First-principles data

Calculations on CaMgFeGa2 [P4/mmm, tetragonal] with PET-OMat-S (machine-learned potential) (remark: not the ground state) yield a lowest ω_opt(Γ) (< 0 if imaginary) of 48.87 1/cm. With DFT-r2SCAN, we obtain for MgLa2CoC [P4/mmm, tetragonal] (at 2 GPa) a DOS near E_F (about ±0.2 eV) of 0.669 states/eV per atom. Calculations on TiW2Al5 [P4/mmm, tetragonal] with EAM (force field) yield an atomic volume of 17.0 Å3/atom. With DFT-r2SCAN, we obtain for Ba3Cu6SiGe2 [C2/m, monoclinic] (C2/m order with 67% unlike pairs) a cell length a of 7.285 Å, a b of 12.71 Å, a c-axis length of 6.144 Å, a crystal density of 6.142 g/cm³ and a mean nearest-neighbour (NN) spacing of 2.619 Å. Calculations on Na3ClBr2 [P-3m1, trigonal] with HSEsol+SOC yield a CBM effective mass of 0.34 m₀. Calculations on MoRh2Pt [Pmm2] (+0.75% uniaxial strain along [010]) with DFT-r2SCAN yield a DOS near E_F (about ±0.2 eV) of 1.029 states/eV per atom, a mean Fermi velocity ⟨v_F⟩ of 3.648 10⁵ m/s, an elastic strain energy of 0.979 meV atom⁻¹ and an axial stress under uniaxial loading (tensile positive) of 2.793 GPa. Calculations on Hf4Ru2NiGa [R-3m, rhombohedral] with SevenNet-0 (machine-learned potential) yield a lowest ω_opt(Γ) (< 0 if imaginary) of 35.75 1/cm. Calculations on CaPAsO6 [P312, trigonal] with SevenNet-0 (machine-learned potential) yield a lowest ω_opt(Γ) (< 0 if imaginary) of 188.3 1/cm. Calculations on CH7F5N6O2S [P-1, triclinic] with r2SCAN+D3(BJ) (remark: doubtful) yield a CBM effective mass of 6.74 m₀. With PBEsol+DMFT, we obtain for Pt3Mn4 [R3, rhombohedral] (at 10 GPa) (remark: not the ground state) a maximum dynamically screened moment of a d shell in the paramagnetic state of 1.905 μ_B, a largest instantaneous d-shell moment m_inst of 2.712 μ_B and a mass enhancement factor of 3.994. Calculations on BSiAsN4 [R3, rhombohedral] with PET-OMat-S (machine-learned potential) yield a Hill-averaged shear modulus G_H of 75.44 GPa, an E_Hill of 198.5 GPa, a C11 of 368.9 GPa, a C12 of 96.05 GPa, a C13 of 96.56 GPa and a C33 of 303.9 GPa. Calculations on FeCoPt [P63/mmc, hexagonal] (at 4.5 GPa) with DFT-PBEsol yield a volume change of -1.778 %. Calculations on RbErS2 [R-3m] with SOGGA yield a highest spin moment of any atom of 2.715 μ_B. Calculations on V2Mn3CoSi2 [R3m, rhombohedral] with DFT-r2SCAN yield a bulk modulus of 271 GPa. With MACE-MPA-0 (machine-learned potential), we obtain for AgRhGeS4 [Imma, orthorhombic] a Hill-averaged shear modulus G_H of 30.47 GPa, an E_Hill of 81.67 GPa, a Poisson's ratio (Voigt–Reuss–Hill average) of 0.340, a polycrystalline longitudinal sound velocity of 4.984 km/s, a shear sound speed (polycrystalline) of 2.452 km/s and a Debye temperature derived from elastic moduli of 305.7 K. With DFT-HSE06, we obtain for Ba2GaVO6 [Fm-3m, cubic] a theoretical band gap of 2.94 eV. With DFT-r2SCAN, we obtain for Ba3Ag3AuIn2 [Cm, monoclinic] (-1% biaxial strain in the (100) plane) a DOS near E_F (about ±0.2 eV) of 0.651 states/eV per atom, an elastic strain energy of 1.279 meV atom⁻¹ and an average in-plane stress (σ_xx + σ_yy)/2 (tensile > 0) of -0.588 GPa. With HSEsol, we obtain for C6H12Se2 [P-1] a theoretical min. direct gap of 2.895 eV. With OFR2, we obtain for ScTiFe2 [P4/mmm] a magnetic moment of 0.06 Bohr magnetons per atom. Calculations on MoPt5 [P-62m, hexagonal] with optB88-vdW yield a DOS near E_F (about ±0.2 eV) of 1.203 states/eV per atom. With r2SCAN+D3(BJ), we obtain for C7H9N [C2/c, monoclinic] (at 1.5 GPa) an atomic volume of 7.9 Å3/atom. In the lab, C7H9N (C2/c) at ambient pressure shows a volume of 9.41 Å³/atom (150 K, diffraction). With DFT-PBEsol, we obtain for ZrWN2 [P-6] (-3% biaxial strain in the (0001) plane, other dimensions held) a theoretical band gap of 0.00 eV. With DFT-r2SCAN, we obtain for L10 NbIr (+1% uniaxial strain along [001]) a theoretical band gap of 0.00 eV. Experiment gives unstrained NbIr (phase not stated) a band gap of 0 eV (a metal, no gap). With mBJ, we obtain for KO [Cmce, orthorhombic] (+1.5% uniaxial strain along [100]) a CBM effective mass of 1.31 m₀.